DFT results

Calculations on Ir4FeSr2Ge3 in P-4m2 with PBEsol yield a net spin moment of 0.3 μB/atom.
With PBEsol, we obtain for ordered Ge1.75Si0.25C in P3m1 a volume of 15 Å³ per atom.
Calculations on Pb7STe6 in C2/m (+1% biaxial strain in the (001) plane) with sX-LDA yield a computed min. direct gap of 0.852 eV.
With LDA, we obtain for Sn2ZrPbO6 in P4mm a direction-averaged hole mass m_h (harmonic mean) of 0.786 m_0.
When HgS (F-43m) is measured, the volume is 25.05 Å³/atom (diffraction). With rev-vdW-DF2, we obtain for rock-salt HgS in Fm-3m a volume of 21 Å³ per atom.
With B3LYP, we obtain for Pb4HgSeTe4 in I4/mmm a strong-absorption onset (α = 10 μm⁻¹) of 1.795 eV, a R(589 nm) of 53.90 %, a k (589 nm) of 1.928, an index of refraction at 193 nm of 1.005 and a k (193 nm) of 1.647.
With r2SCAN, we obtain for L12 Co3Pt (remark: without LO-TO splitting) a highest optical phonon frequency at Γ of 223 cm^-1.
With PET-OMAD-S+D3(BJ) (machine-learned potential), we obtain for CS14 in R-3m (+1.5% biaxial strain in the (0001) plane) an energy relative to the unstrained structure of 0.794 meV/atom and a mean in-plane stress σ_∥ (positive = tensile) of 0.361 GPa.
Calculations on Re3TaTi in Fmm2 (-3.6% biaxial strain in the (001) plane) with r2SCAN yield a distance from Ta to its farthest first-shell neighbor of 2.772 angstrom and a strain along the (001) plane normal of 3.309 %.
With r2SCAN, we obtain for AlYPAs in Cm (on the lattice of SbAlPAs) a strong-absorption onset (α = 10 μm⁻¹) of 1.683 eV, a R(589 nm) of 37.97 %, an index of refraction at 589 nm of 4.023, a k (589 nm) of 0.843, an index of refraction at 193 nm of 1.469 and a k (193 nm) of 2.249.
With r2SCAN, we obtain for VNbHf2O8F2 in Cm (at 2 GPa) a density ρ of 5.800 g/cm³, an average nearest-neighbour interatomic distance of 1.841 angstrom, a minimum first-shell distance around Hf of 2.005 angstrom and a relative volume change of -16.16 %.
Calculations on Al4CoTi2 in Cm with r2SCAN yield a volume of 15 Å³ per atom.